{"compound": "TiGeO₄", "space_group": "Cmmm", "method": "PET-OMAD-S (machine-learned potential)", "mean atomic volume [Å^3/atom]": 9.9}
{"compound": "B2NAs", "space_group": "P3m1", "method": "DFT-LDA", "mean atomic volume [Å^3/atom]": 9.5}
{"compound": "Mg₂PbO₄", "space_group": "Fd3̄m", "method": "GGA-PBE", "mean atomic volume [Å^3/atom]": 12.3}
{"compound": "Ni₂PdSb₄", "space_group": "C2/m", "method": "WC", "mean atomic volume [Å^3/atom]": 19.8}
{"compound": "barium orthotitanate (Ba₂TiO₄)", "space_group": "I4/mmm", "expt.": "Ba2TiO4 (P21/c): volume = 17.61 Å³/atom (diffraction)", "method": "PET-OMat-S (machine-learned potential)", "mean atomic volume [Å^3/atom]": 15.8}
{"compound": "GaAlO₃", "space_group": "R32", "method": "GGA-PBE", "mean atomic volume [Å^3/atom]": 9.4}
{"compound": "Y₂SiGeO₇", "space_group": "Cm", "method": "GGA-PBEsol", "mean atomic volume [Å^3/atom]": 13.5}
{"compound": "Ga₂NAs", "space_group": "P4̄m2", "method": "revPBE+D3(BJ)", "mean atomic volume [Å^3/atom]": 16.6}
{"compound": "NbTaMo₂", "space_group": "Fm3̄m", "method": "GGA-PBE", "mean atomic volume [Å^3/atom]": 16.9}
{"compound": "HfPtSe₄", "space_group": "P2/m", "method": "PBE+D3(BJ)", "mean atomic volume [Å^3/atom]": 22.4}
{"compound": "lanthanum tantalate (LaTaO₄)", "space_group": "C2/m", "expt.": "LaTaO4 (Cmc21): volume = 13.72 Å³/atom (diffraction)", "method": "GGA-PBEsol", "mean atomic volume [Å^3/atom]": 16.5}
{"compound": "PbBi", "space_group": "P2₁/m", "method": "GGA-PBEsol", "mean atomic volume [Å^3/atom]": 31.2}